Computed values

CuRuTi [I4mm, tetragonal] | AM05 | enthalpy of formation -0.21 eV/atom
Pb3SnMn2 [Fmm2, orthorhombic], +1.2% biaxial strain in the (001) plane | rev-vdW-DF2 | density of states within about 0.2 eV of the Fermi energy 0.779 states/eV per atom | spin polarization near the Fermi level -18.03 % | max. atomic spin moment ms 2.947 μ_B
LiRb2NF6 [Fm-3m, cubic] | SCAN+rVV10 | computed Eg^dir 3.305 eV
Zn2CaO3 [Immm, orthorhombic] | DFT (PBEsol) | B0 135 GPa
C5H4N2O2 [P2_1/m, monoclinic], at 2 GPa | HISS | electron band mass 2.33 m_0
KNp2Te6 [Immm], +1% biaxial strain in the (001) plane | DFT (PBEsol) | distance from neptunium to the furthest atom in its first coordination sphere 3.170 Å | lattice strain Δd/d0 of the (001) planes -0.978 %
CaScIrPt [Amm2] | TM (remark: doubtful) | density of states within about 0.2 eV of the Fermi energy 0.413 states/eV per atom | average Fermi velocity 4.871 10⁵ m/s
HgAsP [R3m, rhombohedral] | DFT-LDA (remark: doubtful: it includes the strain energy of another functional's geometry) | enthalpy of formation 0.15 eV/atom
Sn6InCu [R-3, rhombohedral], -2.4% uniaxial strain along [1-100] | DFT (PBEsol) | mean atomic volume 25.1 Å3/atom
PtRuTi4 [P4/mmm, tetragonal] | DFT (PBEsol) | mean atomic volume 15.1 Å3/atom
ScInS3 [P2/m] | mTASK | computed Eg^dir 1.909 eV
ZnCdCa2Se4 [Amm2, orthorhombic] | BEEF-vdW | mean atomic volume 31.6 Å3/atom
Cd4MgSTe4 [I-4m2, tetragonal] | SevenNet-l3i5 (machine-learned potential) | shear modulus (VRH average) 12.41 GPa | Hill-averaged Young's modulus 33.52 GPa | c11 58.41 GPa | c12 22.15 GPa | c13 32.32 GPa | c33 45.80 GPa
Al10IrCu [Pmmm, orthorhombic], +4.5% shear strain between [010] and [001] | r2SCAN meta-GGA | mean nearest-neighbour distance 2.676 Å | minimum first-shell coordination distance d_min of Cu 2.558 Å | distance from copper to the furthest atom in its first coordination sphere 2.843 Å
NbWPtCu [Pmm2], at 8 GPa | r2SCAN meta-GGA | computed band gap Eg 0.00 eV
CuAgCo6 [C2/m, monoclinic] | DFT (PBEsol) | magnetic moment per atom 1.25 μB per atom
Sn3Pd2 [P6_3/mmc, hexagonal] | SevenNet-l3i5 (machine-learned potential) | enthalpy of formation -0.44 eV/atom
NbW2S4Te2 [P3m1, trigonal] | HSE06+D3(BJ) | density of states within about 0.2 eV of the Fermi energy 0.273 states/eV per atom
C14H4S12 [P21], -2.4% uniaxial strain along [100] | rVV10 (remark: doubtful: the cell isn't fully relaxed) | computed Eg^dir 1.124 eV
C4H12F4O2Se2Sn2 [P-1, triclinic], +2.4% uniaxial strain along [100], other dimensions held | rVV10 | electron band mass 1.16 m_0
Ni3FeCo2 [P4/mmm, tetragonal] | DFT (PBEsol) | mean atomic volume 10.5 Å3/atom
SrSbAsO6 [P-31c, trigonal] | LDA (VWN) (remark: doubtful: it includes the strain energy of another functional's geometry) | energy relative to the P312 ordering -1.548 meV per atom
β-CsCl | SevenNet-0 (machine-learned potential) | mean atomic volume 42.8 Å3/atom [observed: volume 43.24 Å³/atom (diffraction)]
OsMnBaO6 [P312, trigonal], -4.5% biaxial strain in the (0001) plane, other dimensions held | r2SCAN meta-GGA | mean nearest-neighbour distance 1.941 Å | minimum first-shell coordination distance d_min of Os 1.904 Å | distance from osmium to the furthest atom in its first coordination sphere 1.904 Å
LaLiTiO4 [P4/nmm], at 9 GPa | DFT (PBEsol) | mean atomic volume 11.7 Å3/atom [observed: LaLiTiO4 (P4/nmm) at ambient pressure: volume 12.28 Å³/atom (diffraction)]
AlRbS2 [Immm, orthorhombic] | HSE06+BSE | optical reflectivity at a wavelength of 589 nm 11.81 % | refractive index at 589 nm 2.047
ZnTe [Pnma, orthorhombic], at 2 GPa | r2SCAN meta-GGA | directionally averaged hole effective mass (harmonic mean) 0.288 m_0 [observed: ZnTe (phase not stated) at ambient pressure: hole mass 0.6 m_e (directional geometric average mass)]
LiNaK4B2P4 [Cm, monoclinic] | DD-RSH-CAM | energy at which optical absorption first reaches 10 per micrometre 3.612 eV | optical reflectivity at a wavelength of 589 nm 14.72 % | refractive index at 589 nm 2.245 | imaginary part of the refractive index at 589 nm 0.000 | refractive index at 193 nm 1.823 | imaginary part of the refractive index at 193 nm 1.013
PtRh2ScB [P4/mmm, tetragonal] | DFT (PBEsol) | mean atomic volume 13.9 Å3/atom
SbGaSe2Te [Cm, monoclinic] | HSE06+D3(BJ) | computed Eg^dir 0.729 eV
MgPb4SeTe4 [I4/mmm, tetragonal] | r2SCAN meta-GGA | mean atomic volume 32.8 Å3/atom
PdSi [F-43m, cubic] | HSE06 hybrid DFT | computed band gap Eg 0.00 eV [observed: PdSi (B31, Pnma): band gap 0 eV (a metal, no gap)]